DFT results

| Formula | Space group | System | Functional | V/N [A^3/atom] | expt. |
|---|---|---|---|---|---|
| FePdO2 | R-3m | - | r²SCAN+U | 11.7 | - |
| CrRh2O6 | P42/mnm | - | DFT-r2SCAN | 10.1 | - |
| cuprite Cu2O | - | - | DFT-PBE | 13.2 | volume = 12.97 Å³/atom (diffraction) |
| melilite-type Ba2MgGe2O7 | - | - | DFT-r2SCAN | 16.3 | - |
| K2Li(BH4)(B12H12) | P1 | NSP calculation | DFT-r2SCAN | 10.1 | - |
| HfI3 | C2/m | - | DFT-HSE06 | 41.6 | - |
| BaTiO3 | P41 | - | DFT-PBE | 13.4 | BaTiO3 (R3m): volume = 12.83 Å³/atom (diffraction) |
| V5O6 | C2/m | - | r²SCAN+U | 10.3 | - |
| CuBeScTe3 | R3m | - | DFT-r2SCAN | 24.9 | - |
| β-BiF3 | - | - | r²SCAN+D4 | 13.6 | BiF3 (Fm-3m): volume = 12.09 Å³/atom (295 K, diffraction) |
| Mn3Ir3Ge2B | P-62m | - | DFT-r2SCAN | 13.4 | - |
| NiF3 | Fd-3m | - | r²SCAN+U | 15.0 | - |
| RbLaSe4 | P4/nbm | - | DFT-PBE | 31.0 | - |
| Cu2HgBr4 | I-42m | - | r²SCAN+rVV10 | 26.3 | - |
| Rb2IrO3 | P21/m | - | DFT-r2SCAN | 23.9 | - |
| TcRhGeAs | P21/m | - | DFT-PBEsol | 15.0 | - |
| KIrHg3 | Pm-3m | - | DFT-r2SCAN | 29.1 | - |
| Cu4IBr2Cl | Pm | - | r²SCAN+rVV10 | 22.4 | - |
| matlockite-type SrIF | - | - | rev-vdW-DF2 | 26.5 | - |
| filled skutterudite SmFe4P12 | - | - | DFT-r2SCAN | 13.8 | - |
| Cs3Lu2I9 | P-3m1 | - | DFT-PBE | 48.0 | - |
| NaCuZrS3 | Cmcm | - | DFT-HSE06 | 19.7 | - |
| CaFe2O4 | P2/m | - | DFT-r2SCAN | 12.1 | - |
| BiRhSe | P213 | - | r²SCAN+rVV10 | 21.0 | - |